- orthorhombic NaOsO3 in No. 62: PBE+D3 bulk elastic modulus 158 GPa; vs measured: bulk modulus 152 GPa (orthorhombic perovskite, synchrotron XRD compression to 41 GPa)
- cubic uranium trisilicide in No. 221: revPBE formation energy -0.37 eV atom⁻¹; vs measured: formation enthalpy -31.6 kcal/mol (298 K)
- Cs in Im-3m: BEEF-vdW net magnetization 0.00 μ_B/atom
- Ca2Mg5Si8O22(OH)2 in C2/m: PBE+D3 (remark: of the electrons alone, at long wavelengths) refractive index n 1.66, birefringence Δn 0.0360; vs measured: refractive index 1.61 (tremolite, at 589 nm, mean index), size of the birefringence 0.026 (tremolite, at 589 nm)
- rock-salt potassium bromide: LAK cell length a 6.546 angstrom; vs measured: a = 6.59 Å (rock salt, single crystal, X-ray diffraction)
- tetragonal YAg2 in No. 139: r2SCAN+D3 cell length a 3.684 angstrom, unit-cell edge length c 9.179 angstrom; vs measured: a = 3.701, c = 9.201 Å (MoSi2 type)
- beta-potassium chromate: RPBE (remark: it relaxed far from the starting structure; the highest of several in any direction) zone-center LO phonon frequency 933 cm⁻¹
- rhombohedral cesium germanium trichloride in No. 160: r2SCANh computed VBM–CBM gap 3.01 eV
- β-strontium cyanamide: OFR2 cell length a 3.948 angstrom, unit-cell edge length c 15.020 angstrom; vs measured: a = 3.973, c = 15.028 Å (293 K, diffraction)
- Li2PbGeS4 in I-42m: vdW-DF2 cell length a 6.571 angstrom, unit-cell edge length c 8.518 angstrom; vs measured: a = 6.522, c = 7.76 Å (tetragonal, 173 K)
- hexagonal pentatitanium trisilicide: B3LYP V/N 15.6 Å³ per atom; vs measured: volume 15.57 Å³/atom (diffraction)
- M-type hexaferrite SrFe12O19: HSEsol formation energy -1.88 eV atom⁻¹
- hexagonal Zn2Mo3O8 in No. 186: PBE+D3 cell length a 5.779 angstrom, unit-cell edge length c 9.955 angstrom; vs measured: a = 5.784, c = 9.9 Å (293 K, diffraction)
- calcite-type nickel carbonate: optB88-vdW (remark: in its own antiferromagnetic order) net magnetization 0.00 μ_B/atom
- α-cesium chloride: PET-OMAD, Reuss's bound at 300 K, on a structure that the potential relaxed and DFT didn't bulk elastic modulus 14 GPa; vs measured: bulk modulus 18.3 GPa (single crystal, 293 K, from single-crystal elastic constants)
- tetragonal scheelite BiVO4 in I41/a: PBE+D3 (remark: of the electrons alone, at long wavelengths) refractive index n 2.65, birefringence Δn 0.219; vs measured: BiVO4 (phase not stated): refractive index 2.45 (single crystal, at 670 nm, mean refractive index)
- hexagonal GdAgGe in No. 189: PBE0 (remark: in its own antiferromagnetic order) net magnetization 0.00 μ_B/atom
- orthorhombic ScSI in No. 59, r2SCAN+rVV10 optimized structure: PBE0 computed VBM–CBM gap 3.32 eV
- OsSe2 in Pa-3: DFT-PBEsol V/N 17.4 Å³ per atom; vs measured: volume 17.52 Å³/atom (diffraction)
- tetragonal Ru2Ge3: DFT-PBE cell length a 5.779 angstrom, unit-cell edge length c 9.352 angstrom; vs measured: a = 5.709 Å (tetragonal Ru2Si3 type, x-ray diffraction)
- chalcopyrite AGSe in No. 122, based on the r2SCAN crystal structure: r2SCAN with independent particles and G0W0's gap (remark: at long wavelengths) refractive index n 2.66, birefringence Δn 0.0386; vs measured: refractive index 2.8 (chalcopyrite), size of the birefringence 0.033 (single crystal, negative uniaxial)
- tetragonal thorium oxyselenide in No. 129: PBE0 computed smallest direct gap 2.21 eV; vs measured: band gap 1.65 eV (single crystal, single-crystal optical absorption)
- orthorhombic palladium iodate in No. 61: r2SCANh computed smallest direct gap 2.58 eV
- delafossite LaCuO2 in No. 166: DFT-HSE06 computed smallest direct gap 3.97 eV
- tetragonal RbPb2Br5 in No. 140: r2SCAN+rVV10 cell length a 8.394 angstrom, unit-cell edge length c 14.410 angstrom; vs measured: a = 8.43, c = 14.5 Å (K3_4)
- MgO in Fm-3m: revPBE formation energy -2.53 eV atom⁻¹; vs measured: formation enthalpy -601.6 kJ/mol, or -3.118 eV/atom (298 K, microcrystal)
- monoclinic chromium(II) sulfide: rev-vdW-DF2 formation energy -0.57 eV atom⁻¹; vs measured: formation enthalpy -0.8066 eV/atom (monoclinic, 298 K)
- monoclinic iron phosphorus trisulfide in No. 12: RPBE (remark: the highest polar mode's) transverse optical phonon frequency at the Γ point 544 cm⁻¹
- HgIn2Te4 in I-42m: r2SCAN+D4 bulk elastic modulus 29 GPa; vs measured: bulk modulus 29.9 GPa (defect stannite, single crystal, 77 K or room temperature, ultrasonic pulse superposition)
- cubic strontium hexaboride in No. 221, based on the r2SCAN crystal structure: DFT-HSE06 computed VBM–CBM gap 0.42 eV; vs measured: band gap 1.0 eV (cubic hexaboride (CaB6 type), 20 K, ARPES)
- B11 ZrAg in P4/nmm: LAK formation energy -0.03 eV atom⁻¹
- Ta5Ge3 in I4/mcm: r2SCAN, corrected for spin-orbit coupling formation energy -0.43 eV atom⁻¹